{"formula": "PtHfSi (2 1 0)", "sg": "Pnma", "xc": "r2SCAN", "WF [eV]": 4.42}
{"formula": "Mo₃W₅", "sg": "P4/mmm", "xc": "r2SCAN+rVV10", "E_surf for the lowest-energy termination of the most easily formed face [J/m²]": 3.45, "work function of the most stable termination of the lowest-energy surface [eV]": 4.61}
{"formula": "Cr₄Al₃Mg₄SbS₁₆ (1 0 1̄)", "sg": "P2/m", "xc": "r2SCAN", "E_surf [J/m²]": 0.84}
{"formula": "SbSe", "sg": "Cmce", "case": "scheme: MBD-FI, parts: layers", "xc": "HSE06 without dispersion (on r2SCAN+D4's structures)", "HSE06 interlayer binding energy without van der Waals correction [meV/Å^2]": 9.0}
{"formula": "ScCrC2", "sg": "Pnma", "xc": "r2SCAN", "remark": "the magnetic order is undecided", "magnetic moment per atom [μ_B/atom]": 0.07}
{"formula": "Y₃S₂", "sg": "R3̄m", "xc": "r2SCAN", "incompressibility [GPa]": 77}
{"formula": "Bi₃OSe₃ (0001)", "sg": "P6₃/m", "xc": "r2SCAN+rVV10", "WF [eV]": 3.91}
{"formula": "Pu₅AsS₄", "sg": "I4/m", "xc": "r2SCAN", "magnetic moment per atom [μ_B/atom]": 2.80}
{"formula": "VNb₉O₂₅", "sg": "I4̄", "xc": "r2SCAN", "magnetic moment per atom [μ_B/atom]": 0.00}
{"formula": "Ba5Sc6O14", "sg": "Cmc21", "xc": "HSE06", "calculated minimum direct band gap [eV]": 5.06, "calculated band gap with SOC [eV]": 5.05}
{"formula": "scheelite-type barium tungstate (0 0 1)", "xc": "r2SCAN+rVV10", "electron affinity χ from a semilocal functional [eV]": 2.15, "semilocal ionisation potential IP = E_vac − EV [eV]": 7.35}
{"formula": "YLi₅S₄", "sg": "P2/m", "case": "elements: metals", "xc": "r2SCAN", "formation energy E_f of the most favorable swap defect between two different elements [eV]": 0.13}
{"formula": "GaZr₂", "sg": "I4/mcm", "xc": "r2SCAN", "formation energy per atom [eV/atom]": -0.53, "measured": "formation enthalpy -160.2 kJ/mol (powder, high-temperature direct synthesis calorimetry)"}
{"formula": "Mo₈RuZr₇O₃₂", "sg": "I4̄2m", "xc": "r2SCAN+U", "magnetic moment per atom [μ_B/atom]": 0.33}
{"formula": "o-MgB₁₂C₂", "xc": "r2SCAN+rVV10", "magnetic moment per atom [μ_B/atom]": 0.00}
{"formula": "Ru₂AlO₆", "sg": "P4₂/mnm", "xc": "r2SCAN, for its lowest face", "surface energy [J/m²]": 1.16, "work function Φ [eV]": 6.48}
{"formula": "MgV2O5", "sg": "Pmmn", "xc": "r2SCAN+U", "magnetic moment per atom [μ_B/atom]": 0.00}
{"formula": "Fe₃MnO₅ (1 3 0)", "sg": "Cmcm", "xc": "r2SCAN+U", "cation-site H₂O adsorption energy [eV]": -0.96, "cation-site NH₃ adsorption energy [eV]": -0.96, "cation-site adsorption energy of H₂O relative to that of NH₃ [eV]": 0.01}
{"formula": "RhHg₃Mg₈S₁₂", "sg": "P1", "xc": "r2SCAN", "formation energy per atom [eV/atom]": -1.12}
{"formula": "HfPt₂Si", "sg": "Cmcm", "case": "neutral missing Hf atom (v(Hf)), under hafnium-rich conditions", "xc": "PBEsol", "ΔEf [eV]": 3.05}
{"formula": "La4TeS3", "sg": "P63/mmc", "xc": "r2SCAN", "volume per atom [Å3/atom]": 27.6}
{"formula": "PbZr₃", "sg": "I4̄", "xc": "r2SCAN", "magnetic moment per atom [μ_B/atom]": 0.00}
{"formula": "selenium tetrafluoride (1 1 0)", "sg": "P2₁2₁2₁", "xc": "r2SCAN+rVV10", "remark": "perhaps lowered by a distortion", "E_surf [J/m²]": 0.42}
{"formula": "W₂CuBiO₈", "sg": "P1̄", "case": "pH: 7", "xc": "a Pourbaix diagram (r2SCAN, with tabulated energies of ions and oxides)", "aqueous decomposition free energy ΔG_pbx at 1.23 V and pH 7 [eV/atom]": 0.11, "proportion of atoms other than O and H forming aqueous or gaseous species at 1.23 V and pH 7 [%]": 38, "volume ratio of oxygen-containing solid products to the parent phase at pH 7 and 1.23 V": 0.5}